Simulation summary

formula, symmetry, case, functional, remark, result, experiment
Hf4CN3, Pm-3m, +0.5% biaxial strain in the (001) plane, r2SCAN, -, volume 12 Å³/atom, -
Ti2Ag, I4/mmm, -, LDA, -, density 7.047 g/cm³; mean distance to the nearest neighbour 2.773 Å; lattice constant a 2.838 Å; lattice constant c 11.91 Å; mean distance from the Ti site to its 12 nearest neighbours 2.815 Å, "a = 2.96, c = 11.85 Å (MoSi2 type (C11b), converted to the accepted unit cell)"
InGa2N2As, "P3m1, trigonal", "(11-20)-plane biaxial strain: -3%, cell clamped out of plane", PET-MAD-S 1.6 (machine-learned potential), -, "energy relative to the unstrained cell 27.44 meV/atom; mean in-plane stress, positive in tension -9.643 GPa", -
Sr2FeTeO6, "I4/m, tetragonal", -, PW91+U, -, net magnetic moment 0.4 μB/atom, -
ZnO, P42/mnm, +2% uniaxial strain along [001], SevenNet-l3i5 (machine-learned potential), -, "energy relative to the unstrained cell 1.761 meV/atom; uniaxial stress, positive in tension 2.194 GPa", -
LiZnP, F-43m, -0.5% uniaxial strain along [001], GW (G0W0@PBE), -, computed band gap 1.7 eV, unstrained LiZnP (F-43m): band gap = 2.04 eV (direct)
α-Si3N4, -, "(0001)-plane biaxial strain: -2.25%, cell clamped out of plane", PBE, -, computed band gap 5.0 eV, "unstrained Si3N4 (P31c): optical gap = 5.6 eV (powder, diffuse reflectance edge)"
ScCuOSe, "Pmm2, orthorhombic", -, PBE, -, density 5.163 g/cm³; mean distance to the nearest neighbour 2.153 Å; lattice constant a 3.844 Å; lattice constant b 4.084 Å; lattice constant c 4.168 Å; mean distance from the Se site to its 2 nearest neighbours 2.400 Å, -
Si2GeO6, C222, -0.8% biaxial strain in the (001) plane, PBE, -, "energy relative to the unstrained cell 0.814 meV/atom; mean in-plane stress, positive in tension -0.933 GPa", -
BaAg2S2, "P-3m1, trigonal", -, PBE, -, computed smallest direct gap 0.926 eV, -
3R-MoSSe, -, -, GFN1-xTB (tight binding), doubtful: it relaxed to a cell whose proportions differ from the given one's by over 8%, volume 19 Å³/atom, -
Zn2HgS2Se, "P3m1, trigonal", -, PBEsol, -, volume 22 Å³/atom, -
ReFeAs, "P-62m, hexagonal", constrained to the MnFeAs lattice, PBE, -, density of states within about 0.2 eV of the Fermi level 1.182 states/eV per atom; spin polarisation near the Fermi level -16.50 %; largest spin moment on one atom 1.652 μB, -
Eu2SeTe, P4/mmm, -, PBEsol, -, computed band gap 0.0 eV, -
KRbGe2O3, R-3m, on the lattice of KRbSn2O3, HSE06@PBE, -, computed smallest direct gap 1.964 eV, -
InGa5P6, "Cm, monoclinic", -, PBE, -, lowest optical phonon at the zone centre (negative if imaginary) 58.32 cm⁻¹, -
TaSiC2, R3m, -, r2SCAN, doubtful: it includes the strain energy of another functional's geometry, formation energy 0.0 eV/atom, -
HfZrSi2O8, Cmm2, -, r2SCAN, -, mean electron effective mass 1.94 m_e, -
YAgSTe, Pmm2, -, GLLB-SC, -, hole mass (harmonic mean over directions) 0.627 m_e, -
PtCu3Al4, "P4/mmm, tetragonal", -1.5% equibiaxial strain in (001), EAM (force field), doubtful: it relaxed to a cell whose proportions differ from the given one's by over 8%, "energy relative to the unstrained cell 1.366 meV/atom; mean in-plane stress, positive in tension -0.902 GPa", -
wurtzite GaP, "P63mc, hexagonal", "(0001)-plane biaxial strain: -1.5%, cell clamped out of plane", PBE+D4, -, computed smallest direct gap 1.625 eV, "GaP (P63mc): band gap = 2.19 eV (nanostructure, film, 10 K, photoluminescence excitation)"
4Hb-TaS2, -, -, PBEsol, -, density of states within about 0.4 eV of the Fermi level 0.505 states/eV per atom, -
beta-CsPbI3, -, +1% equibiaxial strain in (001), PBE, -, computed smallest direct gap 1.645 eV, -
La2Ti2O7, "Fd-3m, cubic", constrained to the La2Zr2O7 lattice, PBE, -, computed band gap 2.7 eV, "unstrained La2Ti2O7 (monoclinic perovskite, P21): band gap = 3.8 eV"